Compound; Space group; Case; Theory; Remark; Result; experiment
B20 RuGe; -; -; HSE06; -; "phonon thermal conductivity in the direction of highest conductivity at 300 K from HSE06 Boltzmann transport calculations 11.69 W/m·K; ΔκL/κL from natural to isotopically pure composition (HSE06, 300 K) 6.2 %"; -
tetragonal ordered In₀.₅Al₀.₅P; P-4m2, no. 115; -; HSE06; -; phonon thermal conductivity in the direction of highest conductivity at 300 K from HSE06 Boltzmann transport calculations 44.06 W/m·K; -
tetragonal Cu₂MgGeTe₄; I-42m, no. 121; -; HSE06; -; phonon thermal conductivity in the direction of highest conductivity at 300 K from HSE06 Boltzmann transport calculations 6.03 W/m·K; -
rhombohedral Ba₃Lu₄O₉; R3, no. 146; -; HSE06; -; phonon thermal conductivity in the direction of highest conductivity at 300 K from HSE06 Boltzmann transport calculations 1.64 W/m·K; -
tetragonal RbInTe₂; I4/mcm, no. 140; -; HSE06; -; phonon thermal conductivity in the direction of highest conductivity at 300 K from HSE06 Boltzmann transport calculations 1.86 W/m·K; -
tetragonal MgHgZn₂Se₄; I-42m, no. 121; temperature: 300; HSE06; -; "phonon thermal conductivity in the direction of highest conductivity at 300 K from HSE06 Boltzmann transport calculations 3.42 W/m·K; HSE06-BTE average κ_lat at 300 K with no isotope scattering 3.36 W/m·K; 4-phonon scattering normalised by total scattering for heat-transporting modes at 300 K (phonon Boltzmann equation, HSE06 hybrid DFT) 20.8 %; Λ50 at 300 K (phonon BTE, HSE06) 64.4 nm; lattice contribution to the a-axis thermal conductivity at 300 K (HSE06 + BTE) 3.42 W/m·K; HSE06-BTE κl ∥ b at 300 K 3.42 W/m·K"; -
tetragonal ordered Mg₀.₂Hg₀.₈Te; I-4, no. 82; temperature: 300; HSE06; -; "phonon thermal conductivity in the direction of highest conductivity at 300 K from HSE06 Boltzmann transport calculations 1.00 W/m·K; HSE06-BTE average κ_lat at 300 K with no isotope scattering 0.99 W/m·K; 4-phonon scattering normalised by total scattering for heat-transporting modes at 300 K (phonon Boltzmann equation, HSE06 hybrid DFT) 28.3 %; Λ50 at 300 K (phonon BTE, HSE06) 161.5 nm; lattice contribution to the a-axis thermal conductivity at 300 K (HSE06 + BTE) 1.00 W/m·K; HSE06-BTE κl ∥ b at 300 K 1.00 W/m·K"; -
monoclinic beryllium diphosphide (BeP₂); C2/c, no. 15; -; HSE06; -; phonon thermal conductivity in the direction of highest conductivity at 300 K from HSE06 Boltzmann transport calculations 100.28 W/m·K; -
Sc2SiS; I41/amd; temperature: 300; HSE06; "without scattering by electrons; metallic, and in good metals electrons carry most of the heat; the lattice part leaves out scattering by electrons, so may be too high"; "phonon thermal conductivity in the direction of highest conductivity at 300 K from HSE06 Boltzmann transport calculations 30.04 W/m·K; HSE06-BTE average κ_lat at 300 K with no isotope scattering 26.77 W/m·K; lattice contribution to the a-axis thermal conductivity at 300 K (HSE06 + BTE) 30.04 W/m·K; HSE06-BTE κl ∥ b at 300 K 30.04 W/m·K; HSE06 κph(300 K) along the crystallographic c axis from the Peierls–Boltzmann equation 19.59 W/m·K"; -
calcite-type scandium borate; R-3c, no. 167; -; HSE06; -; phonon thermal conductivity in the direction of highest conductivity at 300 K from HSE06 Boltzmann transport calculations 18.79 W/m·K; -
Mg4CdS5; R3m; -; HSE06; -; phonon thermal conductivity in the direction of highest conductivity at 300 K from HSE06 Boltzmann transport calculations 19.33 W/m·K; -
orthorhombic PbTi₂O₆; Pbcn, no. 60; temperature: 300, grain: 20; HSE06; -; "phonon thermal conductivity in the direction of highest conductivity at 300 K from HSE06 Boltzmann transport calculations 4.56 W/m·K; HSE06-BTE average κ_lat at 300 K with no isotope scattering 3.96 W/m·K; 4-phonon scattering normalised by total scattering for heat-transporting modes at 300 K (phonon Boltzmann equation, HSE06 hybrid DFT) 5.5 %; Λ50 at 300 K (phonon BTE, HSE06) 35.9 nm; lattice contribution to the a-axis thermal conductivity at 300 K (HSE06 + BTE) 4.14 W/m·K; HSE06-BTE κl ∥ b at 300 K 3.07 W/m·K"; -
tetragonal AgIn₂AsTe₂; I-4m2, no. 119; temperature: 300; HSE06; -; "phonon thermal conductivity in the direction of highest conductivity at 300 K from HSE06 Boltzmann transport calculations 3.16 W/m·K; HSE06-BTE average κ_lat at 300 K with no isotope scattering 2.68 W/m·K; 4-phonon scattering normalised by total scattering for heat-transporting modes at 300 K (phonon Boltzmann equation, HSE06 hybrid DFT) 24.2 %; Λ50 at 300 K (phonon BTE, HSE06) 34.9 nm; lattice contribution to the a-axis thermal conductivity at 300 K (HSE06 + BTE) 3.16 W/m·K; HSE06-BTE κl ∥ b at 300 K 3.16 W/m·K"; -
orthorhombic MgHg₂Se₃; Imm2, no. 44; temperature: 300; HSE06; -; "phonon thermal conductivity in the direction of highest conductivity at 300 K from HSE06 Boltzmann transport calculations 1.58 W/m·K; HSE06-BTE average κ_lat at 300 K with no isotope scattering 1.26 W/m·K; 4-phonon scattering normalised by total scattering for heat-transporting modes at 300 K (phonon Boltzmann equation, HSE06 hybrid DFT) 31.6 %; Λ50 at 300 K (phonon BTE, HSE06) 61.9 nm; lattice contribution to the a-axis thermal conductivity at 300 K (HSE06 + BTE) 1.58 W/m·K; HSE06-BTE κl ∥ b at 300 K 0.88 W/m·K"; -
spinel MgRh₂O₄; -; temperature: 300; HSE06; -; "phonon thermal conductivity in the direction of highest conductivity at 300 K from HSE06 Boltzmann transport calculations 70.57 W/m·K; HSE06-BTE average κ_lat at 300 K with no isotope scattering 71.74 W/m·K; 4-phonon scattering normalised by total scattering for heat-transporting modes at 300 K (phonon Boltzmann equation, HSE06 hybrid DFT) 3.0 %; Λ50 at 300 K (phonon BTE, HSE06) 276.3 nm; lattice contribution to the a-axis thermal conductivity at 300 K (HSE06 + BTE) 70.57 W/m·K; HSE06-BTE κl ∥ b at 300 K 70.57 W/m·K"; -
rhombohedral ordered CaTe₀.₂₅Se₀.₇₅; R3m, no. 160; temperature: 300; HSE06; -; "phonon thermal conductivity in the direction of highest conductivity at 300 K from HSE06 Boltzmann transport calculations 4.00 W/m·K; HSE06-BTE average κ_lat at 300 K with no isotope scattering 3.37 W/m·K; 4-phonon scattering normalised by total scattering for heat-transporting modes at 300 K (phonon Boltzmann equation, HSE06 hybrid DFT) 13.1 %; Λ50 at 300 K (phonon BTE, HSE06) 18.5 nm; lattice contribution to the a-axis thermal conductivity at 300 K (HSE06 + BTE) 4.00 W/m·K; HSE06-BTE κl ∥ b at 300 K 4.00 W/m·K"; -
zinc telluride (ZnTe); -; temperature: 300; HSE06; -; "phonon thermal conductivity in the direction of highest conductivity at 300 K from HSE06 Boltzmann transport calculations 17.29 W/m·K; HSE06-BTE average κ_lat at 300 K with no isotope scattering 17.94 W/m·K; 4-phonon scattering normalised by total scattering for heat-transporting modes at 300 K (phonon Boltzmann equation, HSE06 hybrid DFT) 19.3 %; Λ50 at 300 K (phonon BTE, HSE06) 344.2 nm; lattice contribution to the a-axis thermal conductivity at 300 K (HSE06 + BTE) 17.29 W/m·K; HSE06-BTE κl ∥ b at 300 K 17.29 W/m·K"; thermal conductivity = 18 W/(m K) (300 K)
rhombohedral ordered In₁.₅Al₀.₅O₃; R-3, no. 148; -; HSE06; -; phonon thermal conductivity in the direction of highest conductivity at 300 K from HSE06 Boltzmann transport calculations 12.81 W/m·K; -
Cu2InAlS4; I-4; -; HSE06; -; phonon thermal conductivity in the direction of highest conductivity at 300 K from HSE06 Boltzmann transport calculations 6.03 W/m·K; -
CdSi2O5; Pbam; -; HSE06; -; phonon thermal conductivity in the direction of highest conductivity at 300 K from HSE06 Boltzmann transport calculations 9.66 W/m·K; -
monoclinic HfVO₄; P2/c, no. 13; temperature: 300; HSE06; without scattering by spins; "phonon thermal conductivity in the direction of highest conductivity at 300 K from HSE06 Boltzmann transport calculations 10.01 W/m·K; HSE06-BTE average κ_lat at 300 K with no isotope scattering 8.44 W/m·K; lattice contribution to the a-axis thermal conductivity at 300 K (HSE06 + BTE) 9.22 W/m·K; HSE06-BTE κl ∥ b at 300 K 6.20 W/m·K; HSE06 κph(300 K) along the crystallographic c axis from the Peierls–Boltzmann equation 9.75 W/m·K"; -
orthorhombic bismuth tungstate (Bi₂WO₆); Aea2, no. 41; -; HSE06; -; phonon thermal conductivity in the direction of highest conductivity at 300 K from HSE06 Boltzmann transport calculations 2.57 W/m·K; -
8H-zinc sulfide; -; -; HSE06; -; phonon thermal conductivity in the direction of highest conductivity at 300 K from HSE06 Boltzmann transport calculations 31.45 W/m·K; -
Zn5In2S8; I-4m2; -; HSE06; -; phonon thermal conductivity in the direction of highest conductivity at 300 K from HSE06 Boltzmann transport calculations 10.51 W/m·K; -